vanadium disilicide (Fddd, orthorhombic), biaxially strained by -1.5% in the (100) plane
functional: SevenNet-l3i5 (machine-learned potential)
cell volume per atom: 12.5 A^3/atom
observed: unstrained VSi2 (P6422): volume 12.82 Å³/atom (diffraction)

Hf5TiS6 (P-62m), +1% biaxial strain in the (0001) plane
functional: DFT (r2SCAN)
strain perpendicular to the (0001) plane: -0.641 %

S1 Se2 Sr3 (P3̄m1, trigonal), under an applied pressure of 1 GPa
functional: DFT (r2SCAN)
static dielectric constant ε_0: 10.2

YAlPAs (P3m1)
functional: DFT (LDA)
remark: doubtful
electron effective mass: 0.15 m0